Simulation summary

crystal	space group	expt.	method	remark	result
perovskite NbCaO3	-	-	r²SCAN	-	volume 12.2 Å³ per atom
Rb2Te	P6_222, no. 180	Rb2Te (phase not stated): band gap 3.3 eV	HSE	-	calculated band gap 1.66 eV
MgBi2S4	R-3m, no. 166	-	HSE06+D3	-	formation energy -0.74 eV per atom
BaO2H2	Imm2, no. 44	BaO2H2 (P21/c): volume 12.54 Å³/atom (295 K, diffraction)	r2SCAN+rVV10	-	volume 13.5 Å³ per atom
PtOsThSi2	P4/nmm, no. 129	-	r²SCAN	-	magnetic moment 0.00 μB per atom
TcNb4Eu5O20	C2/c, no. 15	-	r²SCAN	the magnetic order is undecided	magnetic moment 1.07 μB per atom
Ni4Mn3As3	I-4m2, no. 119	-	r²SCAN	-	shear modulus 39.7 GPa; Young's modulus 108 GPa
MgBa2F6	P-3m1, no. 164	-	HSE	-	calculated band gap 9.54 eV
Hg3Cs2Te4	P4_2/mbc, no. 135	-	r2SCAN+rVV10	-	density 6.41 g/cm³; energy above competing phases 39 meV/atom; cohesive energy 2.11 eV/atom
Mn2LiRbP2	P4/nmm, no. 129	-	r2SCAN+rVV10	-	magnetic moment 0.00 μB per atom
WF3	R32, no. 155	-	r2SCAN+U	-	calculated band gap 3.93 eV
In2FeZr6	P-62m, no. 189	-	GGA-PBEsol	-	magnetic moment 0.00 μB per atom
Tl8Co3Cl14	C2	-	r2SCAN+U+rVV10	-	density 5.79 g/cm³; energy above competing phases 38 meV/atom
AlGaNi4Mn2	P4/mmm, no. 123	-	r²SCAN	-	volume 12.0 Å³ per atom
Li3P	Fm-3m, no. 225	-	r²SCAN	-	magnetic moment 0.00 μB per atom
TaLu3O4N2	P2_1, no. 4	-	HSE	-	calculated least direct gap 4.34 eV; density 10.51 g/cm³
Be2OsC6N6	P-31m, no. 162	-	r²SCAN	-	volume 11.6 Å³ per atom
Hg2Pb3Br6	C2/m, no. 12	-	r2SCAN+rVV10	-	density 7.40 g/cm³; cohesive energy 2.59 eV/atom
ThB4	P4/mbm	volume 10.83 Å³/atom (diffraction)	r²SCAN	-	volume 10.9 Å³ per atom
CrSeF	Cm, no. 8	-	GGA-PBE	-	formation energy -1.26 eV per atom
GaNa3P2	Ibam, no. 72	-	HSE	-	calculated band gap 1.84 eV
Hf2OSeS2	Pmm2, no. 25	-	r2SCAN+rVV10	-	formation energy -2.06 eV per atom
Pd2Ru	P-3m1, no. 164	-	GGA-PBE	-	density 11.73 g/cm³; energy above competing phases 36 meV/atom; cohesive energy 4.69 eV/atom; states at Fermi level 1.63 per eV per atom
YCCl	C2/m, no. 12	-	r2SCAN+rVV10	-	bulk modulus 36 GPa